Computed values

Mg2BeHg9S6Te6 (Cm) by PET-OMAD-S (machine-learned potential) => volume 28.3 A^3/atom
C$_{3}$H$_{9}$In (P4$_{2}$/n, No. 86), at 4.5 GPa by rVV10 => volume 8.0 A^3/atom; vs experiment: C3H9In (P42/n) at ambient pressure: volume 10.27 Å³/atom (100 K, diffraction)
MoCr3Al2C2 (P3m1), +1% biaxial strain in the (10-10) plane by DFT (r2SCAN) => volume 11.7 A^3/atom
In4GaAsSb4 (Imm2), -1.6% biaxial strain in the (001) plane by PET-OMat-S (machine-learned potential) => volume 33.3 A^3/atom
Ba3 O4 Sr1 (Cmmm, No. 65) by DFT (PBEsol) => volume 19.7 A^3/atom
Na2 Se3 Si1 (Cmc2$_{1}$, No. 36) by SCAN (remark: doubtful: the cell isn't fully relaxed) => volume 27.5 A^3/atom
Co2Pt2Ni3Al7 (P4/mmm), +2% biaxial strain in the (001) plane by hybrid DFT (HSE06) (remark: doubtful) => volume 12.4 A^3/atom
Cd1 Gd3 O1 (R$\bar{3}$m, No. 166), -3% uniaxial strain along [0001] by DFT (PBEsol) => volume 21.4 A^3/atom
Ga1 In5 P6 (P3m1, No. 156), +1% biaxial strain in the (0001) plane by PET-OMat-S (machine-learned potential) => volume 25.9 A^3/atom
CaPbC2O6 (R-3) by DFT (r2SCAN) => volume 13.5 A^3/atom
Ir2 Np1 Si2 (P4/nmm, No. 129), +2.25% uniaxial strain along [001] by hybrid DFT (HSE06) (remark: not the ground state) => volume 16.9 A^3/atom
Al3 Ru7 (C2/m, No. 12) by PET-OMAD-S (machine-learned potential) => volume 13.4 A^3/atom
Cu6 Mo1 O8 (Pm$\bar{3}$, No. 200) by DFT (r2SCAN) => volume 10.8 A^3/atom
Sc2O (P63mc) by SevenNet-l3i5 (machine-learned potential) => volume 15.2 A^3/atom
Ag1 Co4 Ti5 (P4/mmm, No. 123), +1% uniaxial strain along [110] by DFT (PBEsol) => volume 13.4 A^3/atom
Pb3HfTiMnO9 (P3m1) by DFT (r2SCAN) => volume 12.5 A^3/atom
Al4NP2As (P3m1), at 7.5 GPa by DFT (r2SCAN) => volume 17.1 A^3/atom
Hf3Te (I-4) by HISS => volume 21.9 A^3/atom
Sr5TaSb3O15 (P3m1) by DFT (PBEsol) => volume 13.3 A^3/atom
Ga5 In3 P7 Sb1 (Pm, No. 6) by DFT (r2SCAN) => volume 23.3 A^3/atom
Li2SOH2 (Pmn21) by DFT (r2SCAN) => volume 10.9 A^3/atom
Ca1 Se2 (Pnnm, No. 58) by DFT (r2SCAN) => volume 29.2 A^3/atom
Ag1 Si2 Ti1 (P4/nmm, No. 129) by PET-OMat-S (machine-learned potential) => volume 15.4 A^3/atom
C2 Ge2 Ti1 Zr3 (P3m1, No. 156) by HISS+SOC => volume 15.4 A^3/atom
rock-salt AlP by BLYP => volume 17.6 A^3/atom
Ag1 Co15 Sn4 (P4/mmm, No. 123) by hybrid DFT (HSE06) (remark: doubtful) => volume 14.2 A^3/atom
Mo2S3 (P21/m), +0.75% biaxial strain in the (001) plane by PET-MAD-S 1.6 (machine-learned potential) => volume 16.8 A^3/atom; vs experiment: unstrained Mo2S3 (P21/m): volume 16.48 Å³/atom (diffraction)
B6 Mn2 Y1 (Immm, No. 71) by SevenNet-l3i5 (machine-learned potential) => volume 9.2 A^3/atom
Au1 O1 S1 Y1 (Cmme, No. 67) by SevenNet-0 (machine-learned potential) => volume 17.8 A^3/atom
Ba2AgLiTe2F2 (P-4m2) by DFT (r2SCAN) => volume 24.9 A^3/atom
PdPt5 (C2/m) by CHGNet 0.3.0 (machine-learned potential) => volume 15.6 A^3/atom
Cu2 Ge1 S4 Zn1 (P1, No. 1) by DFT (r2SCAN) => volume 18.5 A^3/atom